Q: What does PBE0 give for CuAgV2O6 [R3] (remark: doubtful: it relaxed to a cell whose proportions differ from the given one's by over 8%)?
A: The calculated VBM–CBM gap is 3.0 eV.

Task: estimate the HSE06 hybrid DFT result for hexagonal LuCuSi [P63mc, No. 186] (remark: without LO-TO splitting).
Answer: highest Γ-point phonon frequency 322 cm⁻¹

Q: What does r2SCAN meta-GGA give for tetragonal ordered Mg0.25Zn0.75O [P-4m2, No. 115]?
A: The calculated smallest valence-to-conduction band gap at the same k-point is 1.695 eV.
Measurements on Mg0.25Zn0.75O (alloy, P63mc) find a band gap of 3.83 eV (film, optical absorption).

Q: What does r2SCAN meta-GGA give for trigonal LaGd2Pb9 [P-3m1, No. 164]?
A: The net spin moment is 1.2 Bohr magnetons per atom.

Task: estimate the GW (G₀W₀@r2SCAN) result for monoclinic Ba2Ca2SiGeSe8 [Pm, No. 6].
Answer: calculated VBM–CBM gap 3.2 eV

Task: estimate the r2SCAN meta-GGA result for MgZn3Se2Te2 [P3m1] (-3.6% biaxial strain in the (0001) plane, other dimensions held) (remark: without LO-TO splitting).
Answer: highest Γ-point phonon frequency 338 cm⁻¹

Q: What does r2SCAN meta-GGA give for tetragonal RbKCd2As2 [P4mm, No. 99] (remark: without LO-TO splitting)?
A: The highest Γ-point phonon frequency is 173 cm⁻¹.

Q: What does HSE06 hybrid DFT give for tetragonal MoIr4Al3 [P4/mmm, No. 123]?
A: The heat of formation is -0.7 eV/atom.